ordered AgAl<sub>0.5</sub>Ga<sub>0.5</sub>Se<sub>2</sub> (I-4), -1.6% (001) biaxial strain; DFT-PBEsol; mean electron mass 0.08 m_e
ordered GaTe<sub>0.5</sub>Se<sub>0.5</sub> (P6<sub>3</sub>mc); PET-MAD-S 1.6+D3(BJ) (machine-learned potential); bulk modulus 29 GPa
ordered In<sub>0.4</sub>Ga<sub>0.6</sub>P (Cm); DFT-r2SCAN; theoretical band gap 1.6 eV; vs experiment: In0.4Ga0.6P (alloy, F-43m): optical gap 1.85 eV (approximate, 3.5-4 nm film made by ion implantation on GaP(111), optical absorption)
CuAsSe<sub>4</sub> (C2/m); DFT-PBEsol; volume 19 Å³/atom
CuCl<sub>2</sub> (P2<sub>1</sub>/c); r2SCAN+rVV10; shear modulus (Hill average) 12.88 GPa; Young's modulus (Hill average) 32.88 GPa; largest spin moment on one atom 0.574 μB; Poisson's ratio (Hill average) 0.277; vs experiment: CuCl2 (C2/m): ordered moment 0.5 μB (for Cu, at 2 K, by neutron diffraction, on a powder)
WZn12 (Im-3); r2SCAN+rVV10; theoretical band gap 0.0 eV
V<sub>3</sub>W<sub>2</sub>Al (P4/mmm); HISS+SOC; volume 14 Å³/atom
HfZrW2C4 (P2/m); PET-OMAD-S (machine-learned potential); volume 11 Å³/atom